Simulation summary

Mg2SrB30C6N24 (P-3)
functional: r²SCAN
average volume per atom: 9.6 Å^3/atom

willemite-II silicon nitride
functional: r²SCAN
average volume per atom: 9.5 Å^3/atom
experimental value: Si3N4 (P63/m): volume = 10.39 Å³/atom (150 K, diffraction)

BeCu3Mg2 (P4_332)
functional: r²SCAN
average volume per atom: 13.2 Å^3/atom

NaLi5Cu4Be5Sn4SiS20 (I-4)
functional: r2SCANh
average volume per atom: 19.0 Å^3/atom

Ir3Ru (R-3m)
functional: r²SCAN
average volume per atom: 14.0 Å^3/atom

Al32Co15Zr12 (P4/mmm)
functional: r²SCAN
average volume per atom: 14.8 Å^3/atom

Mg2CuLiRb2Te3Se (P1)
functional: r2SCAN+rVV10
average volume per atom: 29.1 Å^3/atom

Bi2Se3 (P63mc)
functional: rev-vdW-DF2
average volume per atom: 29.3 Å^3/atom
experimental value: Bi2Se3 (R-3m): volume = 28.38 Å³/atom (diffraction)

BaGe6 (R-3m)
functional: r2SCAN+rVV10
average volume per atom: 24.8 Å^3/atom
experimental value: BaGe6 (Cmcm): volume = 22.73 Å³/atom (293 K, diffraction)

CoPd5Te4 (C2)
functional: GGA-PBEsol
average volume per atom: 20.0 Å^3/atom

ZrHf16Mg15N32 (P-4m2)
functional: r²SCAN
average volume per atom: 11.2 Å^3/atom

FeO (iron(II) oxide) (Immm)
functional: r2SCAN+U
average volume per atom: 10.2 Å^3/atom
experimental value: FeO (R-3m): volume = 10.04 Å³/atom (12 K, diffraction)

ZnF2 (zinc fluoride) (I-42d)
functional: r²SCAN
average volume per atom: 23.4 Å^3/atom
experimental value: ZnF2 (P42/mnm): volume = 11.56 Å³/atom (293 K, diffraction)

Sn2PbCaO6 (Pmc2_1)
functional: HSE
average volume per atom: 12.9 Å^3/atom

pyrochlore Ru2Pb2O7
functional: r²SCAN
average volume per atom: 12.5 Å^3/atom

BeZnMgTe3 (P1)
functional: HSEsol
average volume per atom: 27.3 Å^3/atom

Ti4Pt4Ge3Sb (P-43m)
functional: r²SCAN
average volume per atom: 18.2 Å^3/atom

Bi2Ag37 (P-3)
functional: r²SCAN
average volume per atom: 17.9 Å^3/atom

HfCdMgTe4 (I-4)
functional: r2SCAN+rVV10
average volume per atom: 35.3 Å^3/atom

Heusler AlTaRu2 (Fm-3m)
functional: r²SCAN
average volume per atom: 14.5 Å^3/atom

MgAl2O4 (magnesium aluminate) (R3m)
functional: r²SCAN
average volume per atom: 9.4 Å^3/atom
experimental value: MgAl2O4 (Fd-3m): volume = 9.42 Å³/atom (diffraction)

Nb5S6F6 (C2/c)
functional: r2SCAN+rVV10
average volume per atom: 17.5 Å^3/atom

Mg8Ge3SiO16 (P-4m2)
functional: r²SCAN
average volume per atom: 9.8 Å^3/atom

W9PoO30 (P-1)
functional: r2SCAN+U
average volume per atom: 13.3 Å^3/atom